Computed values

In3AlN3Sb (#8) was studied in revTPSS, where its near-Fermi-level density of states (DOS, window half-width ≈ 0.2 eV) equals 0.050 states/eV per atom.

CaS2 (#71) was studied in PBEsol, where its formation energy from the elements equals -1.34 eV atom⁻¹.

HgInSe (#187) (on the lattice of HgAlSe) was studied in r²SCAN, where its mean nearest-neighbour (NN) spacing equals 2.780 angstrom and its average In-site bond length (4 nearest neighbors) equals 2.628 angstrom.

HfZrCN (I41md) was studied in r²SCAN, where its near-Fermi-level density of states (DOS, window half-width ≈ 0.2 eV) equals 0.219 states/eV per atom.

ordered Ga1.5Al0.5AsBi (#35) was studied in PBEsol, where its near-Fermi-level density of states (DOS, window half-width ≈ 0.2 eV) equals 0.046 states/eV per atom, its arithmetic mean of the Voigt and Reuss shear moduli equals 28.46 GPa, its Young's modulus (Voigt–Reuss–Hill average) equals 72.38 GPa, its Poisson's ratio νH in the Hill approximation equals 0.272, its polycrystalline longitudinal sound velocity equals 3.831 km/s and its aggregate shear-wave velocity VS equals 2.145 km/s.

BaCrF6 (#166) (at 8 GPa) was studied in r²SCAN, where its lattice constant a equals 7.121 angstrom, its c lattice constant equals 6.863 angstrom, its density ρ equals 5.014 g cm⁻³, its mean nearest-neighbour (NN) spacing equals 1.915 angstrom, its shortest F–X distance (X in the first shell) equals 1.809 angstrom and its maximum distance from F to its first-shell neighbors equals 1.809 angstrom. Experimentally, BaCrF6 (R-3m) at ambient pressure has a = 7.328, c = 7.137 Å (diffraction).

BaMgBiF (P4/nmm) (+1% biaxial strain in the (001) plane) was studied in r²SCAN, where its lattice constant a equals 4.713 angstrom, its c lattice constant equals 9.778 angstrom, its density ρ equals 5.957 g cm⁻³, its mean nearest-neighbour (NN) spacing equals 2.825 angstrom, its shortest F–X distance (X in the first shell) equals 2.693 angstrom and its maximum distance from F to its first-shell neighbors equals 2.693 angstrom. When unstrained BaMgBiF (LaOAgS-type (1111) tetragonal, P4/nmm) is measured, a = 4.636, c = 9.86 Å (293 K, powder XRD).

Within optB88-vdW, BaCu2InS4 (#121) (remark: doubtful: it includes the strain energy of another functional's geometry) is found to have a formation energy from the elements of -0.95 eV atom⁻¹.